Calculated properties

At the r2SCAN meta-GGA level, orthorhombic Cd₂BeSeTe₂ (space group Imm2) (remark: without LO-TO splitting) shows a highest phonon wavenumber at q = 0 (without LO–TO splitting) of 435 cm^-1.

At the DFT (PBEsol) level, tetragonal EuRhGa (space group P4/nmm) (remark: without LO-TO splitting) shows a highest phonon wavenumber at q = 0 (without LO–TO splitting) of 231 cm^-1.

At the r2SCAN meta-GGA level, orthorhombic ordered LaBr₂I₀.₅Cl₀.₅ (space group Amm2) (at a pressure of 2 GPa) (remark: without LO-TO splitting) shows a highest phonon wavenumber at q = 0 (without LO–TO splitting) of 206 cm^-1.

At the r2SCAN meta-GGA level, PbCdSTe (space group Cm) (on the lattice of PbGeSTe) (remark: without LO-TO splitting) shows a highest phonon wavenumber at q = 0 (without LO–TO splitting) of 247 cm^-1.

At the HSE06 hybrid DFT level, orthorhombic Li₂CdGeSe₂Te₂ (space group Fmm2) (remark: without LO-TO splitting) shows a highest phonon wavenumber at q = 0 (without LO–TO splitting) of 355 cm^-1.

At the DFT (PBEsol) level, monoclinic Ga₃PAsSb (space group Cm) (remark: without LO-TO splitting) shows a highest phonon wavenumber at q = 0 (without LO–TO splitting) of 348 cm^-1.

According to HISS, orthorhombic MgRuSn (space group Pmmm) (remark: without LO-TO splitting) has a highest phonon wavenumber at q = 0 (without LO–TO splitting) of 293 cm^-1.

According to PET-MAD-S 1.6+D3(BJ) (machine-learned potential), monoclinic ZnAsS₃ (space group C2/m) (ε_biax = +0.5% in the (001) plane) (remark: without LO-TO splitting) has a highest phonon wavenumber at q = 0 (without LO–TO splitting) of 422 cm^-1.

At the PET-OMAD-S (machine-learned potential) level, tetragonal Au₃Zn (space group P4/mmm) (remark: without LO-TO splitting) shows a highest phonon wavenumber at q = 0 (without LO–TO splitting) of 178 cm^-1.

At the DFT (PBEsol) level, defect chalcopyrite CoGa₂S₄ (remark: without LO-TO splitting) shows a highest phonon wavenumber at q = 0 (without LO–TO splitting) of 358 cm^-1.

According to DFT (PBEsol), cubic HfSi (space group Fm-3m) (remark: without LO-TO splitting) has a highest phonon wavenumber at q = 0 (without LO–TO splitting) of 351 cm^-1.

At the SevenNet-l3i5 (machine-learned potential) level, tetragonal CoPt₂Ni₂ (space group I4mm) (remark: without LO-TO splitting) shows a highest phonon wavenumber at q = 0 (without LO–TO splitting) of 253 cm^-1.

According to r2SCAN meta-GGA, rhombohedral Ba₂BN₂Cl (space group R-3m) (remark: without LO-TO splitting) has a highest phonon wavenumber at q = 0 (without LO–TO splitting) of 1742 cm^-1.

At the SevenNet-0 (machine-learned potential) level, MgCdS2 (space group P4/mmm) (remark: without LO-TO splitting) shows a highest phonon wavenumber at q = 0 (without LO–TO splitting) of 228 cm^-1.

According to rev-vdW-DF2, 2Ha-TaSe₂ (remark: without LO-TO splitting) has a highest phonon wavenumber at q = 0 (without LO–TO splitting) of 258 cm^-1.

At the PET-MAD-S 1.6 (machine-learned potential) level, Cu2InGaTe4 (space group I-42m) (+1.5% biaxial strain in the (001) plane, other dimensions held) (remark: without LO-TO splitting) shows a highest phonon wavenumber at q = 0 (without LO–TO splitting) of 202 cm^-1.

According to PET-OMAD-S (machine-learned potential), tetragonal ordered Hf₀.₅Ti₁.₅Ge (space group I4mm) (remark: without LO-TO splitting) has a highest phonon wavenumber at q = 0 (without LO–TO splitting) of 321 cm^-1.

According to PET-MAD-S 1.6 (machine-learned potential), orthorhombic ordered ZnS₀.₂₅Se₀.₇₅ (space group Pmmm) (remark: without LO-TO splitting) has a highest phonon wavenumber at q = 0 (without LO–TO splitting) of 219 cm^-1.

At the r2SCAN meta-GGA level, tetragonal CuSiP₂ (space group I-42d) (cell parameters taken from CuGeP₂) (remark: without LO-TO splitting) shows a highest phonon wavenumber at q = 0 (without LO–TO splitting) of 438 cm^-1.

According to SevenNet-l3i5 (machine-learned potential), rhombohedral CaLa₂HfO₆ (space group R3) (remark: without LO-TO splitting) has a highest phonon wavenumber at q = 0 (without LO–TO splitting) of 631 cm^-1.

According to GAM, chalcopyrite CdGeAs₂ (space group I-42d) (-3% [110] uniaxial strain) (remark: without LO-TO splitting) has a highest phonon wavenumber at q = 0 (without LO–TO splitting) of 240 cm^-1. Experimentally, CdGeAs2 (I-42d) has a highest zone-centre phonon of 274 cm⁻¹ (at room temperature, by Raman scattering, on a slice of an ingot).

At the PET-OMAD-S (machine-learned potential) level, tetragonal Cu₂HgSiSe₄ (space group I-42m) (-4.5% (001) biaxial strain, out-of-plane dimension fixed) (remark: without LO-TO splitting) shows a highest phonon wavenumber at q = 0 (without LO–TO splitting) of 459 cm^-1.

According to DFT-LDA, monoclinic KInS (space group P2₁/m) (remark: doubtful: it relaxed to a cell whose proportions differ from the given one's by over 8%; without LO-TO splitting) has a highest phonon wavenumber at q = 0 (without LO–TO splitting) of 244 cm^-1.

According to r2SCAN meta-GGA, trigonal GaAlNP (space group P3m1) (-1.5% [11-20] uniaxial strain) (remark: without LO-TO splitting) has a highest phonon wavenumber at q = 0 (without LO–TO splitting) of 735 cm^-1.